Computed values

According to LDA, CuAu-type In₀.₅Ga₀.₅As has a volume of 24.9 Å^3/atom.
According to PBEsol, BaMn₂SnO₆ [P4/mmm] (pressurized to 6 GPa) has a volume of 10.9 Å^3/atom.
At the MACE-MPA-0 (machine-learned potential) level, Rb₂HI [P4/mmm] (pressurized to 1 GPa) shows a volume of 32.5 Å^3/atom.
According to Stillinger-Weber (force field), ordered CdS₀.₅Se₀.₅ [P3m1] (pressurized to 0.5 GPa) has a volume of 26.0 Å^3/atom.
At the GFN1-xTB (tight binding) level, NbWMoS₆ [Cm] (under biaxial strain of -1.5% in the (010) plane) shows a volume of 16.3 Å^3/atom.
According to PET-MAD-S 1.6 (machine-learned potential), CdZn2S3 [R3] (+2% biaxial strain in the (0001) plane) has a volume of 21.9 Å^3/atom.
At the MACE-MPA-0+D3(BJ) (machine-learned potential) level, La₂TaNbO₈ [P2] shows a volume of 13.8 Å^3/atom.
At the PET-OMat-S (machine-learned potential) level, Ag2LiScCl6 [Fm-3m] shows a volume of 23.9 Å^3/atom.
According to GFN1-xTB (tight binding), Ga3AlN4 [P3m1] has a volume of 12.8 Å^3/atom.
At the r²SCAN level, Ta6NbC7 [Immm] (-2% biaxial strain in the (010) plane) shows a volume of 10.7 Å^3/atom.
At the MACE-MPA-0 (machine-learned potential) level, TiRuO₃ [R3c] (under biaxial strain of -3% in the (0001) plane) shows a volume of 10.2 Å^3/atom.
According to PBEsol, RbCeOSe [Pmm2] has a volume of 30.5 Å^3/atom.
At the SevenNet-0 (machine-learned potential) level, Ba₂SnTiO₆ [P4/mmm] shows a volume of 13.9 Å^3/atom.
At the PBEsol level, Sc₂In₃AlN₆ [Pm] (uniaxial [100] strain of -2%) shows a volume of 11.3 Å^3/atom.
At the r²SCAN level, ordered In₀.₆Ga₀.₄As [R3m] (under biaxial strain of -0.8% in the (112̄0) plane) shows a volume of 25.9 Å^3/atom.
At the SevenNet-l3i5 (machine-learned potential) level, Cu4NF [P-43m] shows a volume of 12.9 Å^3/atom.
At the PET-OMat-S (machine-learned potential) level, CsRbTeI₆ [F4̄3m] (uniaxial [001] strain of +3%) shows a volume of 48.9 Å^3/atom.
According to MS2, Ti₃W₂VN₆ [Amm2] (pressurized to 6 GPa) has a volume of 9.3 Å^3/atom.
According to LDA, tetragonal iron monotelluride [P4/nmm] (remark: doubtful) has a volume of 20.0 Å^3/atom. As measured, FeTe (P63/mmc) has a volume of 17.67 Å³/atom (diffraction).
At the CHGNet 0.3.0 (machine-learned potential) level, PdNi₃Ge₂Si₂ [Pm] (pressurized to 2.5 GPa) shows a volume of 13.4 Å^3/atom.
According to GFN1-xTB (tight binding), ordered MoS₁.₂₅Se₀.₇₅ [Cm] (under biaxial strain of -3.6% in the (100) plane) (remark: doubtful: it relaxed to a cell whose proportions differ from the given one's by over 8%) has a volume of 17.5 Å^3/atom.
At the PBE level, theta-TaN [P-6m2] shows a volume of 10.9 Å^3/atom. In the lab, it shows a volume of 10.78 Å³/atom (diffraction).
According to PET-OMAD-S (machine-learned potential), potassium fluoride (KF) [Fm3̄m] has a volume of 18.7 Å^3/atom. In experiments on KF (Fm-3m), the volume is 19.11 Å³/atom (diffraction).
At the PET-OMat-S (machine-learned potential) level, Bi₃V₃N₈ [Pm] (uniaxial [100] strain of -1.6%) shows a volume of 16.2 Å^3/atom.